Simulation summary

formula; symmetry; case; functional; remark; result; measured
rhombohedral B13C2; -; -; DFT (PBEsol); -; B_0 229 GPa; bulk modulus 222 GPa (trigonal boron carbide, ordered, single crystal, 293 K, single-crystal XRD in diamond anvil cell)
paratellurite (TeO2); -; uniaxial strain ∥ [001]: +2%, transverse dimensions constant; HSE06 hybrid DFT; -; computed VBM–CBM gap 4.2 eV; unstrained TeO2 (α, P41212): optical gap 3.75 eV
LaCo4B; P6/mmm; no spin; HSE06 hybrid DFT; -; D(E) averaged from about 0.4 eV below to about 0.4 eV above E_F 0.592 states/eV per atom; -
AlAs2GaN4; I-4; at the lattice parameters of AlIn2GaN4; r2SCAN meta-GGA; -; "mean NN distance 1.969 Å; average distance from the As site to its 4 nearest neighbors 2.168 Å"; -
chalcopyrite CuAlSe2; I-42d; uniaxial [001] strain of -1%; r2SCAN meta-GGA; -; V/N 22 Å^3/atom; unstrained CuAlSe2 (I-42d): volume 21.54 Å³/atom (diffraction)
BeAg2SiTeSe3; P1; -; HSE06 hybrid DFT; doubtful: it includes the strain energy of another functional's geometry; heat of formation -0.4 eV per atom; -
HfTi2N3; C2/m; +1% biaxial strain in the (010) plane, other dimensions held; DFT (PBEsol); -; "D(E) averaged from about 0.4 eV below to about 0.4 eV above E_F 0.392 states/eV per atom; elastic strain energy 4.174 meV atom⁻¹; average in-plane stress (tensile positive) 6.638 GPa"; -
Hg2Cd2S3Se; Pmm2; -; SCAN; -; computed VBM–CBM gap 0.3 eV; -
USbTe; I4/mmm; -; DFT-LDA; -; "D(E) averaged from about 0.2 eV below to about 0.2 eV above E_F 2.696 states/eV per atom; spin polarization P close to the Fermi level 87.52 %; maximum spin magnetic moment on a single atom 2.159 Bohr magnetons"; USbTe (tetragonal P4/nmm): ordered moment 1.93 μB (single crystal, for U, magnetization)
Nb2FeNi9; P4/mmm; -; r2SCAN meta-GGA; -; "D(E) averaged from about 0.4 eV below to about 0.4 eV above E_F 1.039 states/eV per atom; spin polarization P close to the Fermi level -15.84 %; maximum spin magnetic moment on a single atom 3.313 Bohr magnetons"; -
C5H8N4O4; Cc; at 6 GPa; r²SCAN+D3(BJ); -; "a-axis length 15.69 Å; b 4.576 Å; lattice parameter c 9.293 Å; mass density 1.965 g cm⁻³; mean NN distance 1.116 Å; shortest N–neighbor distance in the first coordination shell 1.009 Å"; C5H8N4O4 (Cc): a = 16.047, b = 5.028, c = 10.388 Å (single crystal, 100 K, single-crystal X-ray diffraction, on the paper's own axes)
Mg2Al; C2/c; -; RPA@r²SCAN; -; heat of formation 0.0 eV per atom; -
RbKZnSe; F-43m; -; AM05; -; V/N 31 Å^3/atom; -
CuAg3Au3In5; P3m1; -; r2SCAN meta-GGA; -; "mass density 9.907 g cm⁻³; mean NN distance 2.818 Å; average distance from the Cu site to its 15 nearest neighbors 3.213 Å"; -
GaSb; Fm-3m; -; OFR2; -; "D(E) averaged from about 0.2 eV below to about 0.2 eV above E_F 0.556 states/eV per atom; average v_F 11.27 10⁵ m/s"; -
Y3Al3In2N8; P2/m; -; HSE06 hybrid DFT; -; V/N 12 Å^3/atom; -